[GGA-PBEsol] GdGa2 [P6/mmm]: net magnetic moment μ = 2.4 μB per atom
[HSE06 hybrid DFT] trigonal LiAcFeH6 [P3m1], uniaxial [0001] strain of -1%: computed E_g = 2.8 eV
[r2SCAN meta-GGA] Hf2TaCo9 [R-3m], +0.75% biaxial strain in the (0001) plane: out-of-plane strain normal to (0001) = -0.565 %
[HISS] hexagonal Y3FeGa5 [P-62m]: net magnetic moment μ = 0.4 μB per atom
[HSE06 hybrid DFT] monoclinic PbCd3S4 [Pm], (001) biaxial strain, ε = +2.25%: mean atomic volume = 28 Å3/atom
[DFT-LDA] monoclinic FeNi2S4 [C2/m]: net magnetic moment μ = 0.0 μB per atom
[r2SCAN meta-GGA] orthorhombic BaCu2Se2 [Pnma]: mean atomic volume = 22 Å3/atom [observed: volume 21.75 Å³/atom (diffraction)]
[DFT-LDA] tetragonal LaScAl2O6 [P4/mmm], strained +1.5% in shear between [100] and [001]: computed smallest valence-to-conduction band gap at the same k-point = 2.129 eV
[HSE06+BSE] trigonal zirconium tungstate (ZrW2O8) [P-3m1]: binding energy E_bind of the lowest momentum-direct exciton = 1.413 eV, lowest bright exciton energy = 3.805 eV, refractive index n at 589 nm with electron-hole interaction = 1.990
[HSE06 hybrid DFT] Pb2Zn2S3Te [Amm2], at 2 GPa: maximum distance from Pb to its first-shell neighbors = 3.239 Å, volume change = -4.271 %
[r2SCAN meta-GGA] NbRu3O8 [C2/m], at 10 GPa: density of electronic states g(E) within roughly 0.4 eV on either side of the Fermi level = 0.619 states/eV per atom
[r2SCAN meta-GGA] Nb3MnSi2Sn2 [P-6m2]: density of electronic states g(E) within roughly 0.4 eV on either side of the Fermi level = 0.419 states/eV per atom, spin polarisation of the electronic states near the Fermi level = -3.80 %, largest atomic spin magnetic moment = 2.879 Bohr magnetons